DFT results

In₂AlPSb₂ (Cm) by DFT-PBEsol → volume per atom 29.4 A^3/atom
WMoS2Se2 (P-6m2) by optB88-vdW (remark: doubtful) → harmonic average of the effective mass of holes over crystal directions 0.680 m0
B1 silver chloride, +0.5% biaxial strain parallel to (001) by DFT-PBEsol → harmonic average of the effective mass of holes over crystal directions 0.599 m0
ordered Ba₀.₅Sr₀.₅HfO₃ (P4/mmm), +1.6% biaxial strain parallel to (001) by HSE06@PBE → calculated smallest valence-to-conduction band gap at the same k-point 5.570 eV
zinc-blende cadmium selenide by DFT-PBEsol → Poisson's ratio (Voigt–Reuss–Hill average) 0.367, vL (polycrystal) 3.598 km s⁻¹, S-wave velocity of the polycrystalline material 1.649 km s⁻¹, ΘD (elastic) 181.7 K; vs expt.: CdSe (P63mc): Poisson's ratio = 0.37, longitudinal speed of sound = 3.68 km/s (polycrystal, 295 K, ultrasonic pulse-echo), transverse speed of sound = 1.54 km/s (single crystal, 300 K, piezoelectrically active shear mode), Debye temperature = 181 K
Bi₂InSbSe₆, atomically thin sheet by PBEsol+D3(BJ) (remark: doubtful) → ionization potential 5.80 eV
NaFeSn₂O₆ (C2/c), +0.8% biaxial strain parallel to (001) by DFT (r2SCAN) (remark: not the ground state) → conduction-band effective mass 2.12 m0
tetragonal strontium magnesium tungstate, +1% strain along the [001] axis, no transverse cell relaxation by DFT (LDA) → strain energy 0.856 meV/atom, axial stress under uniaxial loading (tensile positive) 2.679 GPa
zinc oxide (P6₃/mmc) by PBE+D2 (remark: doubtful: it includes the strain energy of another functional's geometry) → formation energy -1.21 eV per atom; vs expt.: ZnO (zincite, P63mc): formation enthalpy = -348 kJ/mol (298 K)
V₄Fe₃AgO₁₂ (R3̄) by PBE+U → formation energy -1.96 eV per atom
TaWMo2Se8 (Pmm2), +1% biaxial strain in the (010) plane by GFN1-xTB (tight binding) → DOS within ~0.4 eV of EF 0.302 states/eV per atom, strain energy 2.049 meV/atom, average in-plane stress (σxx + σyy)/2 (tensile > 0) 1.674 GPa
CdHg4S5 (R3m) by PET-OMAD-S (machine-learned potential) → volume per atom 25.2 A^3/atom
SnGe₁₀Si (Pm), [001], [010] shear strain component = +1.5% by PET-OMAD-S (machine-learned potential) → strain energy 0.547 meV/atom, τ 0.486 GPa
IrCu₃Al₈ (C222), +2% biaxial strain parallel to (001) by MACE-MPA-0 (machine-learned potential) → strain energy 7.257 meV/atom, average in-plane stress (σxx + σyy)/2 (tensile > 0) 3.641 GPa
KTaO3 (Pm-3m), +2.4% biaxial strain in the (111) plane by DFT-PBEsol (remark: doubtful: the result may have an error that comes from the set-up or the analysis) → conduction-band effective mass 0.40 m0; vs expt.: unstrained KTaO3 (perovskite, Pm-3m): electron mass = 0.8 m_e (density-of-states, Seebeck coefficient)
Pt₃Cd₃In₂ (Pmm2) by DFT-PBE (remark: doubtful: it includes the strain energy of another functional's geometry) → formation energy -0.18 eV per atom
Ru₂MoSi₆ (I4/mmm) by DFT-PBEsol → DOS within ~0.2 eV of EF 0.518 states/eV per atom
ordered SnS₀.₅Se₁.₅ (P3m1) by PBE+D3(BJ) → conduction-band effective mass 0.29 m0
aluminum oxychloride (Pmmn) by HSE06@PBE → calculated electronic band gap 7.27 eV
ordered YSc₀.₅In₀.₂₅Ga₀.₂₅N₂ (Cm), -1.2% biaxial strain parallel to (001) by CHGNet 0.3.0 (machine-learned potential) → volume per atom 13.1 A^3/atom
CuSnO₂ (P4mm) by PBE+D3(BJ) → density ρ 5.895 g/cm3, avg. NN distance rNN 2.035 angstrom, a-axis length 3.858 angstrom, cell parameter along the c axis 4.056 angstrom, mean Cu-site bond distance (CN = 4) 1.959 angstrom
VReS₄, atomically thin sheet, biaxial in-plane strain ε = -2% by DFT-PBEsol → conduction-band effective mass 0.58 m0
rutile vanadium dioxide, -0.5% biaxial strain parallel to (001) by DFT (r2SCAN) (remark: doubtful) → volume per atom 9.6 A^3/atom; vs expt.: unstrained VO2 (P42/mnm): volume = 9.77 Å³/atom (diffraction)
RuFe₂Pd (P4/mmm) by DFT-PBE (remark: not the ground state) → density ρ 9.671 g/cm3, avg. NN distance rNN 2.590 angstrom, a-axis length 3.015 angstrom, cell parameter along the c axis 6.031 angstrom, mean Pd-site bond distance (CN = 14) 2.809 angstrom
ordered Ge₁.₅Si₁.₅N₄ (P6̄), -1.5% biaxial strain parallel to (0001) by revTPSS → calculated smallest valence-to-conduction band gap at the same k-point 3.560 eV
Cs2SiF6 (Fm-3m) by DFT-PBE → volume per atom 20.7 A^3/atom; vs expt.: volume = 19.52 Å³/atom (diffraction)
Mn₂NBr (R3̄m) by DFT-PBE (remark: not the ground state; doubtful) → degree of spin polarisation around EF 7.33 %
InBNAs (P3m1) by DFT-PBEsol → volume per atom 15.0 A^3/atom
niobium arsenide (I4₁md), +1.5% strain applied along the [100] axis by DFT-PBEsol → volume per atom 17.2 A^3/atom; vs expt.: unstrained NbAs (I41md): volume = 17.39 Å³/atom (diffraction)
Mg₂HgPAs (P3m1) by DFT (LDA) (remark: without LO-TO splitting) → highest optical phonon frequency at Γ 296 cm-1
ordered Hg₀.₅Zn₀.₅S₀.₇₅Se₀.₂₅ (P3m1) by DFT-PBEsol → formation energy -0.45 eV per atom
ordered Hf₀.₅Ti₀.₅WSi₂ (Pm) by DFT (LDA) (remark: doubtful: it includes the strain energy of another functional's geometry) → formation energy -0.41 eV per atom